DFT results

Task: estimate the GGA-PBEsol result for tetragonal RhPtCu$_2$ (P4/mmm, No. 123).
Answer: near-Fermi-level density of states (DOS, window half-width ≈ 0.2 eV) 1.339 states/eV per atom, Fermi-surface average of v$_F$ 2.596 10⁵ m/s, degree of spin polarisation around E$_F$ -25.81 % and maximum spin magnetic moment on a single atom 0.571 μ_B

Task: estimate the r²SCAN result for CsCl-type ScRu.
Answer: near-Fermi-level density of states (DOS, window half-width ≈ 0.2 eV) 0.803 states/eV per atom and Fermi-surface average of v$_F$ 5.841 10⁵ m/s

In the lab, unstrained Ca2N (R-3m) shows a plasma energy of 2.78 eV (Drude-Lorentz fit to reflectivity).
Task: estimate the revPBE result for Ca2N (R-3m) (-0.75% biaxial strain in the (0001) plane).
Answer: near-Fermi-level density of states (DOS, window half-width ≈ 0.2 eV) 0.279 states/eV per atom, Fermi-surface average of v$_F$ 4.957 10⁵ m/s, isotropically averaged Drude plasma energy 2.771 eV, Drude plasma frequency for light polarized in the basal plane 3.333 eV, ħω_p,c 0.902 eV and orientation-averaged ρλ product 32.20 10⁻¹⁶ Ω m²

Q: What does GGA-PBE give for hexagonal close-packed lutecium (at 1 GPa)?
A: The near-Fermi-level density of states (DOS, window half-width ≈ 0.2 eV) is 1.673 states/eV per atom and the Fermi-surface average of v$_F$ is 3.107 10⁵ m/s.

Task: estimate the PW91 result for tetragonal TiCoCu$_2$ (P4mm, No. 99) (remark: doubtful).
Answer: near-Fermi-level density of states (DOS, window half-width ≈ 0.2 eV) 0.566 states/eV per atom

Q: What does GGA-PBE give for fluorite-type AuIn$_2$?
A: The near-Fermi-level density of states (DOS, window half-width ≈ 0.2 eV) is 0.346 states/eV per atom and the Fermi-surface average of v$_F$ is 11.43 10⁵ m/s.

Q: What does GGA-PBEsol give for trigonal CaZn$_2$Sb$_2$ (P-3m1, No. 164)?
A: The near-Fermi-level density of states (DOS, window half-width ≈ 0.2 eV) is 0.049 states/eV per atom, the elastic constant C$_{11}$ is 92.83 GPa, the elastic constant C$_{12}$ is 36.88 GPa, the elastic constant C$_{13}$ is 29.04 GPa, the elastic constant C$_{33}$ is 77.38 GPa and the elastic constant C$_{44}$ is -1.79 GPa.

Q: What does BLYP give for cubic Ag$_2$ZnGe (F-43m, No. 216) (on the lattice of Li2ZnGe)?
A: The near-Fermi-level density of states (DOS, window half-width ≈ 0.2 eV) is 0.378 states/eV per atom and the Fermi-surface average of v$_F$ is 7.953 10⁵ m/s.

Q: What does GGA-PBE give for ScP (Fm-3m) (on the lattice of ScAs)?
A: The near-Fermi-level density of states (DOS, window half-width ≈ 0.2 eV) is 0.126 states/eV per atom.

Task: estimate the r²SCAN result for shandite-type Ni3Sn2S2 (R-3m) (+1.5% biaxial strain in the (0001) plane).
Answer: near-Fermi-level density of states (DOS, window half-width ≈ 0.2 eV) 0.427 states/eV per atom, strain energy 2.907 meV per atom and average in-plane stress (tensile positive) 1.862 GPa

Q: What does GGA-PBEsol give for hexagonal Sc$_2$Si (P6$_3$/mmc, No. 194) (on the lattice of Sc2Al)?
A: The near-Fermi-level density of states (DOS, window half-width ≈ 0.2 eV) is 1.385 states/eV per atom, the isotropically averaged Drude plasma energy is 3.349 eV, the Drude plasma frequency for light polarized in the basal plane is 2.522 eV, the ħω_p,c is 4.575 eV, the orientation-averaged ρλ product is 11.07 10⁻¹⁶ Ω m² and the in-plane ρλ product is 18.21 10⁻¹⁶ Ω m².

Q: What does PW91 give for A15 V$_3$Sb (Pm-3n, No. 223) (remark: doubtful)?
A: The near-Fermi-level density of states (DOS, window half-width ≈ 0.2 eV) is 0.604 states/eV per atom.

Q: What does LDA (VWN) give for hexagonal WP (tungsten monophosphide) (P-6m2, No. 187)?
A: The near-Fermi-level density of states (DOS, window half-width ≈ 0.2 eV) is 0.379 states/eV per atom and the Fermi-surface average of v$_F$ is 6.848 10⁵ m/s.

Task: estimate the PBE+D3(BJ) result for Ag (metallic silver).
Answer: near-Fermi-level density of states (DOS, window half-width ≈ 0.2 eV) 0.264 states/eV per atom and Fermi-surface average of v$_F$ 14.22 10⁵ m/s

In experiments on unstrained Al (Fm-3m), the plasma energy is 15 eV, the plasma energy is 14.98 eV, the plasma energy is 12.5 eV (Drude fit to optical data) and the product of resistivity and mean free path is 7.6 10⁻¹⁶ Ω m² (single crystal, by Fuchs' model, residual resistivity against thickness).
Q: What does AM05 give for Al (aluminium) (+1.6% biaxial strain in the (111) plane, other dimensions held)?
A: The near-Fermi-level density of states (DOS, window half-width ≈ 0.2 eV) is 0.396 states/eV per atom, the Fermi-surface average of v$_F$ is 14.90 10⁵ m/s, the isotropically averaged Drude plasma energy is 12.47 eV, the Drude plasma frequency for light polarized in the basal plane is 12.53 eV, the ħω_p,c is 12.35 eV and the orientation-averaged ρλ product is 4.992 10⁻¹⁶ Ω m².

Task: estimate the GGA-PBEsol result for trigonal Sc$_2$C (discandium carbide) (P-3m1, No. 164).
Answer: near-Fermi-level density of states (DOS, window half-width ≈ 0.2 eV) 0.896 states/eV per atom, Fermi-surface average of v$_F$ 2.116 10⁵ m/s, elastic constant C$_{11}$ 189.1 GPa, elastic constant C$_{12}$ 61.67 GPa, elastic constant C$_{13}$ 16.53 GPa and elastic constant C$_{33}$ 136.0 GPa

Task: estimate the LDA+SOC result for cubic WRuSi (F-43m, No. 216) (remark: doubtful).
Answer: near-Fermi-level density of states (DOS, window half-width ≈ 0.2 eV) 0.089 states/eV per atom

Q: What does GGA-PBEsol give for tetragonal CaNi$_2$P$_2$ (I4/mmm, No. 139)?
A: The near-Fermi-level density of states (DOS, window half-width ≈ 0.2 eV) is 0.425 states/eV per atom, the Hill shear modulus is 81.56 GPa, the isotropic Young's modulus in the Voigt–Reuss–Hill (VRH) scheme is 202.8 GPa, the elastic constant C$_{11}$ is 249.4 GPa, the elastic constant C$_{12}$ is 53.04 GPa and the elastic constant C$_{13}$ is 85.38 GPa.

Q: What does LDA give for CsCl-type SiRu (Pm-3m)?
A: The near-Fermi-level density of states (DOS, window half-width ≈ 0.2 eV) is 0.144 states/eV per atom, the Hill shear modulus is 121.0 GPa, the isotropic Young's modulus in the Voigt–Reuss–Hill (VRH) scheme is 318.1 GPa, the elastic constant C$_{11}$ is 552.4 GPa, the elastic constant C$_{12}$ is 153.2 GPa and the elastic constant C$_{44}$ is 85.45 GPa.

Task: estimate the WC result for AlB2-type yttrium diboride (-2.4% biaxial strain in the (0001) plane).
Answer: near-Fermi-level density of states (DOS, window half-width ≈ 0.2 eV) 0.349 states/eV per atom, Fermi-surface average of v$_F$ 5.979 10⁵ m/s, strain energy 17.70 meV per atom and average in-plane stress (tensile positive) -10.04 GPa

Task: estimate the GGA-PBEsol result for tetragonal LaRh$_2$B$_2$C (I4/mmm, No. 139).
Answer: near-Fermi-level density of states (DOS, window half-width ≈ 0.2 eV) 0.378 states/eV per atom

Q: What does r²SCAN give for trigonal Pt$_2$In$_3$ (P-3m1, No. 164)?
A: The near-Fermi-level density of states (DOS, window half-width ≈ 0.2 eV) is 0.215 states/eV per atom, the isotropically averaged Drude plasma energy is 5.394 eV, the Drude plasma frequency for light polarized in the basal plane is 5.897 eV, the ħω_p,c is 4.209 eV, the orientation-averaged ρλ product is 18.56 10⁻¹⁶ Ω m² and the in-plane ρλ product is 15.76 10⁻¹⁶ Ω m².

Q: What does GGA-PBE give for NiAs-type NiTe (P63/mmc) (remark: doubtful)?
A: The near-Fermi-level density of states (DOS, window half-width ≈ 0.2 eV) is 0.622 states/eV per atom.

Task: estimate the PBE+SOC result for rutile ruthenia.
Answer: near-Fermi-level density of states (DOS, window half-width ≈ 0.2 eV) 0.556 states/eV per atom